Computed values

## α-SnS
rev-vdW-DF2 results
atomic volume: 24.8 Å3/atom
observed: volume 24.19 Å³/atom (diffraction)

## Te (C2/m)
PBE+D3(BJ) results
atomic volume: 31.4 Å3/atom
observed: Te (P3121): volume 33.94 Å³/atom (diffraction)

## GaBNSb (P-6m2)
LDA results
atomic volume: 17.6 Å3/atom

## FeNiC2O6 (R-3)
PET-OMat-S (machine-learned potential) results
remark: not the ground state
atomic volume: 9.8 Å3/atom